CaMg3Se4 [No. 221] by DFT-r2SCAN → density 4.037 g/cm³, mean distance to the nearest neighbour 2.804 Å, lattice constant a 5.608 Å, mean distance from Mg to its 6 nearest neighbours 2.804 Å, mean distance from Ca to its 6 nearest neighbours 2.804 Å
Sn2TeSe3 [No. 12] by PBE+D3(BJ) → density 6.186 g/cm³, mean distance to the nearest neighbour 2.769 Å, lattice constant a 25.40 Å, lattice constant b 3.876 Å, lattice constant c 6.798 Å, β of the conventional cell 105.0 °
ZnIn2TeSe3 [No. 8] by DFT-r2SCAN → density 5.333 g/cm³, mean distance to the nearest neighbour 2.540 Å, lattice constant a 8.289 Å, lattice constant b 8.477 Å, lattice constant c 7.102 Å, β of the conventional cell 124.6 °
Co3RuSi8 [Pm-3m] by DFT (LDA) → density 5.429 g/cm³, mean distance to the nearest neighbour 2.304 Å, lattice constant a 5.357 Å, mean distance from Co to its 8 nearest neighbours 2.296 Å, mean distance from Ru to its 8 nearest neighbours 2.393 Å
InGa2AlAs4 [No. 8] by DFT-r2SCAN → density 4.999 g/cm³, mean distance to the nearest neighbour 2.471 Å, lattice constant a 13.55 Å, lattice constant b 4.080 Å, lattice constant c 7.089 Å, β of the conventional cell 99.94 °
HfSiO4 (hafnium(IV) silicate) [No. 14] by DFT-PBE → density 7.354 g/cm³, mean distance to the nearest neighbour 1.840 Å, lattice constant a 5.350 Å, lattice constant b 4.586 Å, lattice constant c 5.336 Å, β of the conventional cell 111.1 ° [observed: HfSiO4 (hafnon (zircon type), I41/amd): density 6.97 g/cm³]
Cd2SeS [No. 115] by DFT-PBEsol → density 5.267 g/cm³, mean distance to the nearest neighbour 2.561 Å, mean distance from S to its 4 nearest neighbours 2.540 Å, mean distance from Se to its 4 nearest neighbours 2.624 Å
Hf2TiZrO8 [No. 111] by DFT-r2SCAN → density 8.063 g/cm³, mean distance to the nearest neighbour 1.992 Å, lattice constant a 5.039 Å, lattice constant c 5.062 Å, mean distance from Hf to its 4 nearest neighbours 2.079 Å, mean distance from Ti to its 4 nearest neighbours 1.862 Å
Tl3VSe3S [R3m] by DFT-PBEsol → density 7.064 g/cm³, mean distance to the nearest neighbour 2.512 Å, lattice constant a 10.85 Å, lattice constant c 6.455 Å, mean distance from Se to its nearest neighbour 2.280 Å, mean distance from S to its nearest neighbour 2.132 Å
Rh2Co3CuNi2 [No. 42] by DFT-PBE → density 9.703 g/cm³, mean distance to the nearest neighbour 2.539 Å, lattice constant a 5.222 Å, lattice constant b 8.329 Å, lattice constant c 8.870 Å, mean distance from Co to its 12 nearest neighbours 2.572 Å
Cs2PbCdBrCl5 [Pmmm] by DFT-r2SCAN → density 4.165 g/cm³, mean distance to the nearest neighbour 2.919 Å, lattice constant a 5.529 Å, lattice constant b 5.608 Å, lattice constant c 10.83 Å, mean distance from Br to its 2 nearest neighbours 2.804 Å
Cu2ScInW4O16 [No. 5] by DFT-PBEsol → density 7.758 g/cm³, mean distance to the nearest neighbour 1.897 Å, lattice constant a 9.521 Å, lattice constant b 11.57 Å, lattice constant c 4.968 Å, β of the conventional cell 91.38 °
La4Ag8MgIn3 [Pm-3m] by DFT-r2SCAN → density 7.920 g/cm³, mean distance to the nearest neighbour 3.108 Å, lattice constant a 7.209 Å, mean distance from In to its 8 nearest neighbours 3.131 Å, mean distance from Mg to its 8 nearest neighbours 3.095 Å
Na3Au3Sb2 [No. 166] by DFT-PBE → density 7.281 g/cm³, mean distance to the nearest neighbour 2.968 Å, lattice constant a 5.821 Å, lattice constant c 21.07 Å, mean distance from Na to its 14 nearest neighbours 3.551 Å
AlGa3O6 [R3] by DFT-PBE → density 5.656 g/cm³, mean distance to the nearest neighbour 1.927 Å, lattice constant a 5.001 Å, lattice constant c 13.51 Å, mean distance from Ga to its 6 nearest neighbours 2.030 Å
Ba3SiO5 (tribarium silicate) [No. 140] by DFT-PBE → density 5.573 g/cm³, mean distance to the nearest neighbour 2.137 Å, lattice constant a 7.387 Å, lattice constant c 11.36 Å, mean distance from Si to its 4 nearest neighbours 1.657 Å [observed: a = 7.302, c = 11.218 Å (diffraction)]